compound & symmetry & experimental value & method & remark & result \\
\hline
ZnNiSb2O5 & P-1 & - & r²SCAN+U+rVV10 & - & largest atomic moment 1.70 μB; magnetisation 0.00 T; lead of parallel spins over the best other order -5 meV per magnetic atom \\
Na5Co4O9 & C2/m & - & r²SCAN+U & the magnetic order is undecided & largest atomic moment 0.74 μB; magnetisation 0.07 T; lead of parallel spins over the best other order -1 meV per magnetic atom \\
Mg2IrO4 & Imma & - & r2SCAN & - & largest atomic moment 0.45 μB; magnetisation 0.00 T; lead of parallel spins over the best other order -10.1 meV per magnetic atom \\
LiNbO3-type MnTiO3 & - & ordered moment = 3.9 μB (for Mn, 2 K, neutron diffraction) & r2SCAN & - & largest atomic moment 4.06 μB; magnetisation 0.00 T; lead of parallel spins over the best other order -43 meV per magnetic atom \\
B20 MnSi & - & ordered moment = 0.4 μB (B20, for Mn, approximate, low-temperature helical phase), saturation magnetisation = 0.188 T (field-induced saturation, low temperature) & r2SCAN & - & largest atomic moment 2.19 μB; magnetisation 1.00 T; size of the spin polarisation at Fermi level 67 %; lead of parallel spins over the best other order 58.8 meV per magnetic atom \\
Cs2EuO2 & P-1 & - & r2SCAN & the magnetic order is undecided & largest atomic moment 6.08 μB; magnetisation 0.32 T; size of the spin polarisation at Fermi level 70 %; lead of parallel spins over the best other order 2 meV per magnetic atom \\
Ni2Au2Se5 & P2_1/m & - & r²SCAN+rVV10 & the magnetic order is undecided & largest atomic moment 0.68 μB; magnetisation 0.02 T; size of the spin polarisation at Fermi level 38 % \\
GdMo5O8 & P2_1/c & - & r²SCAN+U & - & largest atomic moment 6.87 μB; magnetisation 0.00 T; lead of parallel spins over the best other order -269 meV per magnetic atom \\
Ti2VFe3 & P6_3/mmc & - & PBEsol & the magnetic order is undecided & largest atomic moment 0.89 μB; magnetisation 0.00 T; size of the spin polarisation at Fermi level 0.00 %; lead of parallel spins over the best other order -3 meV per magnetic atom \\
NiWSiO6 & P-1 & - & r²SCAN+U & the magnetic order is undecided & largest atomic moment 1.71 μB; magnetisation 0.11 T; lead of parallel spins over the best other order -3 meV per magnetic atom \\
ZrMo2O5 & C2 & - & r2SCAN & - & largest atomic moment 0.28 μB; magnetisation 0.00 T; size of the spin polarisation at Fermi level 8 % \\
VO2 & Pca2_1 & - & HSE06 & - & largest atomic moment 0.79 μB; magnetisation 0.40 T; lead of parallel spins over the best other order 10 meV per magnetic atom \\
Ti7Mn8Ga & Pm-3m & - & PBEsol & - & largest atomic moment 1.14 μB; magnetisation 0.39 T; size of the spin polarisation at Fermi level 60 %; lead of parallel spins over the best other order 15 meV per magnetic atom \\
V3SnC & Pm-3m & - & r2SCAN & - & largest atomic moment 1.24 μB; magnetisation 0.38 T; size of the spin polarisation at Fermi level 24 %; lead of parallel spins over the best other order -21 meV per magnetic atom \\
CrMnAsF & P2/m & - & r²SCAN+rVV10 & the magnetic order is undecided & largest atomic moment 4.32 μB; magnetisation 0.13 T; size of the spin polarisation at Fermi level 11 %; lead of parallel spins over the best other order -199 meV per magnetic atom \\
PrY3H6 & R-3m & - & r²SCANh & 4f moments left out; the magnetic order is undecided & largest atomic moment 0.02 μB; magnetisation 0.03 T \\
MnFe5 & P6/mmm & - & r2SCAN & - & largest atomic moment 4.05 μB; magnetisation 2.49 T; size of the spin polarisation at Fermi level 74 %; lead of parallel spins over the best other order 27 meV per magnetic atom \\
Mn2InCrS6 & C2/m & - & r²SCAN+rVV10 & - & largest atomic moment 3.59 μB; magnetisation 0.00 T; size of the spin polarisation at Fermi level 0.00 %; lead of parallel spins over the best other order -14.9 meV per magnetic atom \\
Sc2TaWFe8 & P3m1 & - & r2SCAN & - & largest atomic moment 2.59 μB; magnetisation 1.13 T; size of the spin polarisation at Fermi level 35 %; lead of parallel spins over the best other order 11.9 meV per magnetic atom \\
NaFe4Sb12 & P2/m & NaFe4Sb12 (Im-3): ordered moment = 0.25 μB (for Fe) & r2SCAN & - & largest atomic moment 2.50 μB; magnetisation 0.00 T; size of the spin polarisation at Fermi level 0.00 %; lead of parallel spins over the best other order -59 meV per magnetic atom \\
Nb2MoO6 & P2_1/c & - & r2SCAN & - & largest atomic moment 1.01 μB; lead of parallel spins over the best other order -16.8 meV per magnetic atom \\
CaFeRuO4 & Pnma & - & r²SCAN+U & - & largest atomic moment 3.63 μB; magnetisation 0.00 T; lead of parallel spins over the best other order -21.4 meV per magnetic atom \\
Ti4Fe3Zn5 & P-6m2 & - & r2SCAN & - & largest atomic moment 2.50 μB; magnetisation 0.14 T; size of the spin polarisation at Fermi level 19 % \\
BaCoN & Pnma & - & r2SCAN & - & largest atomic moment 1.54 μB; magnetisation 0.33 T; size of the spin polarisation at Fermi level 54 %; lead of parallel spins over the best other order 5 meV per magnetic atom \\
Y5B & P2_1/c & - & r2SCAN & the magnetic order is undecided & largest atomic moment 0.42 μB; magnetisation 0.05 T; size of the spin polarisation at Fermi level 2 %; lead of parallel spins over the best other order 0.0 meV per magnetic atom \\
MnCo2As2 & R3m & - & r²SCAN+rVV10 & - & largest atomic moment 3.72 μB; magnetisation 0.89 T; size of the spin polarisation at Fermi level 45 %; lead of parallel spins over the best other order 11.9 meV per magnetic atom \\
Mn4NbN4 & P-42m & - & r2SCAN & the magnetic order is undecided & largest atomic moment 3.58 μB; magnetisation 0.00 T; size of the spin polarisation at Fermi level 0.00 % \\
FeGeF7 & P2/m & - & r²SCAN+U+rVV10 & - & largest atomic moment 4.08 μB; magnetisation 0.00 T; lead of parallel spins over the best other order -85 meV per magnetic atom \\
SrCuCrF6 & I4/mmm & - & r²SCAN+U & - & largest atomic moment 2.72 μB; magnetisation 0.27 T; size of the spin polarisation at Fermi level 100 %; lead of parallel spins over the best other order 4 meV per magnetic atom \\
CdMn2UO6 & R3 & - & r²SCAN+U & - & largest atomic moment 4.13 μB; magnetisation 0.00 T; lead of parallel spins over the best other order -23 meV per magnetic atom \\
VMoF8 & P2_1/c & - & r²SCAN+U+rVV10 & the magnetic order is undecided & largest atomic moment 1.53 μB; magnetisation 0.00 T; lead of parallel spins over the best other order 0.0 meV per magnetic atom \\
CoInTeO5 & P1 & - & r²SCAN+U+rVV10 & - & largest atomic moment 2.59 μB; magnetisation 0.00 T; lead of parallel spins over the best other order -12 meV per magnetic atom \\